First-principles data

Rb2NaAsF6 (space group Fm-3m) | HSE | V/N 16.5 A^3/atom
PbAl2O4 (space group I-4) | GGA-PBE | V/N 15.4 A^3/atom; vs measured: PbAl2O4 (P1): volume 14.14 Å³/atom (diffraction)
CaAuZn (space group Pnma) | r²SCAN | V/N 21.1 A^3/atom
UO2Br (space group #63) | r2SCAN+rVV10 | V/N 20.7 A^3/atom; vs measured: volume 20.63 Å³/atom (diffraction)
manganese cobalt boride (MnCoB) (space group #51) | r²SCAN | V/N 9.6 A^3/atom
lithium lead gadolinium sulfide (LiPb2GdS4) (space group #139) | r²SCAN | V/N 24.4 A^3/atom
sodium hexafluorozirconate (space group #162) | r2SCAN0 | V/N 13.6 A^3/atom; vs measured: Na2ZrF6 (P21/c): volume 13.34 Å³/atom (diffraction)
Cs2CaH2Cl2 (space group #139) | HSE | V/N 29.1 A^3/atom
Np-Sc-Hf-Pt compound NpSc2Hf2Pt5 (space group #63) | r²SCAN | V/N 19.4 A^3/atom
Si(TeO3)2 (space group P21/c) | GGA-PBE | V/N 13.9 A^3/atom
rubidium iron gold fluoride (Rb2FeAuF6) (space group #12) | r2SCAN+U | V/N 17.4 A^3/atom
thulium cobalt nickel boride (Tm3Co4Ni3B2) (space group #12) | GGA-PBE | V/N 12.8 A^3/atom
AlHTe (space group R-3) | r²SCAN | V/N 24.5 A^3/atom
Na2CuSiO4 (space group Pc) | r²SCAN | V/N 12.2 A^3/atom
Si4Sb (space group R-3m) | r2SCAN+rVV10 | V/N 23.2 A^3/atom
BaSrSiO4 (space group #156) | r²SCAN | V/N 15.7 A^3/atom